Compound & Symmetry & Case & Theory & Remark & Result & experiment \\
\hline
rock-salt NaBr & Fm-3m & on the r2SCAN+rVV10 structure & r2SCAN0 & - & computed direct band gap 6.65 eV & band gap = 7.1 eV \\
PbBi2S4 & Pnma & - & LAK & it relaxed far from the starting structure & enthalpy of formation -0.49 eV atom⁻¹ & - \\
eitelite Na2Mg(CO3)2 & - & - & revTPSS & - & bulk modulus B 66 GPa & bulk modulus = 71.1 GPa (single crystal, synchrotron single-crystal XRD in a diamond-anvil cell to 13.7 GPa) \\
paraelectric SbSI & - & - & r2SCAN+D4, Reuss's bound, as under hydrostatic pressure & - & bulk modulus B 17 GPa & - \\
Fe2SiO4 olivine & - & - & r2SCANh & - & volume 10.8 Å³/atom & volume = 10.91 Å³/atom (77 K, diffraction) \\
Heusler Pd2MnSn & - & - & r2SCAN+D3 & - & cell parameter a 6.354 Å & a = 6.38 Å (L21, 298 K) \\
corundum-type Mg4Nb2O9 & - & - & r2SCANh & - & computed E_gap 5.08 eV & - \\
A15 Mo3Si & - & - & HSEsol & - & enthalpy of formation -0.37 eV atom⁻¹ & formation enthalpy = -116.4 kJ/mol (cubic) \\
rock-salt CaO & Fm-3m & - & rVV10 & - & longitudinal velocity of sound 8.08 km/s; transverse sound velocity 4.86 km/s; Debye temperature 664 K & longitudinal speed of sound = 8.155 km/s (rock salt, 298 K, Hill average of single-crystal constants, ultrasonic pulse), transverse speed of sound = 4.905 km/s (300 K, isotropic average from elastic moduli), Debye temperature = 673 K (rock salt, single crystal, 298 K, from elastic constants, Hill average from single-crystal constants) \\
SrAl2O4 & #4 & - & BEEF-vdW & - & enthalpy of formation -3.12 eV atom⁻¹ & formation enthalpy = -554.98 kcal/mol (298 K) \\
GdPdBi & F-43m & - & DFT-LDA & - & C33 153 GPa; C44 42.1 GPa; C66 42.1 GPa & - \\
Li3NiCoMnO6 & #5 & - & vdW-DF3-opt2 & - & cell parameter a 4.958 Å; b 8.585 Å; c-axis length 4.983 Å; lattice angle β 109.48 deg & - \\
parascandolaite (KMgF3) & - & - & B3LYP & - & static relative permittivity 6.8 & static permittivity = 5.98 \\
omeiite (OsAs2) & Pnnm & - & r²SCAN & - & cell parameter a 5.420 Å; b 6.208 Å; c-axis length 3.041 Å & a = 5.412, b = 6.19, c = 3.013 Å (diffraction, on the paper's own axes) \\
orthorhombic Al2W3O12 & - & - & PBE0 & - & C33 149 GPa; C44 53.5 GPa; C66 38.4 GPa & - \\
LiF & Fm-3m & - & HSE & of the electrons alone, at long wavelengths & index of refraction (n) 1.40; birefringence 0.000 & refractive index = 1.39 (visible spectrum) \\
orthorhombic CuGeO3 & - & - & RPBE & it relaxed far from the starting structure & spin moment at the Cu site 0.56 Bohr magnetons & - \\
CsCeCdSe3 & #63 & - & B3LYP & - & volume 36.5 Å³/atom & volume = 32.91 Å³/atom (153 K, diffraction) \\
α-Bi2O3 & P21/c & - & HSE06+D3 & - & cell parameter a 5.799 Å; b 8.032 Å; c-axis length 7.406 Å; lattice angle β 112.74 deg & a = 5.849, b = 8.164, c = 7.504 Å (alpha, monoclinic, 300 K, synchrotron powder XRD, on the paper's own axes) \\
KGaSnSe4 & #23 & - & AM05 & - & cell parameter a 6.446 Å; b 8.459 Å; c-axis length 8.422 Å & - \\
BaSO4 & #62 & - & vdW-DF2 & - & G (polycrystalline average) 18.0 GPa; E (polycrystalline average) 48.7 GPa; ν (polycrystalline) 0.350; C11 87.9 GPa; C12 48.3 GPa; C13 33.7 GPa & shear modulus = 22 GPa (barite), Young's modulus = 57.8 GPa (barite, polycrystal, natural massive barite), Poisson's ratio = 0.31 (barite) \\
orthorhombic PbBr2 & - & based on the r²SCAN-rVV10 crystal structure & G0W0 from r2SCAN & - & computed E_gap 4.66 eV & optical gap = 3.93 eV (8 K, two-photon excitation spectroscopy) \\
half-Heusler MnNiSb & - & - & GGA-PBE & - & enthalpy of formation -0.18 eV atom⁻¹ & - \\
cubic KNbO3 & - & - & BEEF-vdW & - & volume 13.2 Å³/atom & KNbO3 (P4mm): volume = 12.98 Å³/atom (diffraction) \\